First-principles data

| Formula | Space group | Case | Method | Remark | Result | measured |
|---|---|---|---|---|---|---|
| Ba₂SrZr₃O₉ | P4/mmm | - | PBE | - | density 5.791 g/cm³; mean distance to the nearest neighbour 2.271 Å; lattice constant a 4.209 Å; lattice constant c 12.63 Å; mean distance from the Zr site to its 6 nearest neighbours 2.104 Å | - |
| SrCaZr₂O₆ | Fm3̄m | - | r2SCAN | doubtful: it includes the strain energy of another functional's geometry | formation energy -3.5 eV per atom | - |
| Co₂WMoO₈ | P2 | - | PBEsol | - | net magnetic moment 0.5 μB per atom | - |
| fluorite-type cobalt disilicide | - | under biaxial strain of -0.75% in the (110) plane | GFN1-xTB (tight binding) | without LO-TO splitting | highest zone-center phonon frequency 346 cm⁻¹ | - |
| gupeiite (triiron silicide) | - | - | TPSS | - | net magnetic moment 1.2 μB per atom | saturation moment per atom 1.27 μB (D0_3, 6.5 K, bulk, prepared at 800 C) |
| titania-II | Pbcn | under biaxial strain of +3% in the (010) plane | PBE | - | static dielectric constant 631 | unstrained TiO2 (rutile, P42/mnm): static permittivity 100 (298 K) |
| T′-La2CuO4 | I4/mmm | +0.5% uniaxial strain along [100] | PET-OMAD-S (machine-learned potential) | - | volume 14 Å³ per atom | unstrained La2CuO4 (Cmce): volume 13.58 Å³/atom (diffraction) |
| In2SbP | P4mm | - | r2SCAN+rVV10 | - | calculated band gap 0.0 eV | - |
| TaSbS5 | I4mm | - | r2SCAN | doubtful: it includes the strain energy of another functional's geometry | formation energy -0.1 eV per atom | - |
| CoCu | R3̄m | - | EAM (force field) | - | bulk modulus 140 GPa | - |
| lead bismuth niobate | I4/mmm | P = 8 GPa | PBE+D3(BJ) | - | lattice constant a 3.892 Å; lattice constant c 23.60 Å; density 8.871 g/cm³; mean distance to the nearest neighbour 2.089 Å; shortest distance from Pb to its first shell of neighbours 2.751 Å; longest distance from Pb to its first shell of neighbours 2.752 Å | PbBi2Nb2O9 (I4/mmm) at ambient pressure: a = 3.887, c = 25.53 Å (diffraction) |
| cadmium metal | Fm3̄m | P = 8 GPa | PBE | - | bulk modulus 85 GPa | Cd (P63/mmc): bulk modulus 42 GPa (powder, high-pressure X-ray diffraction to 174 GPa) |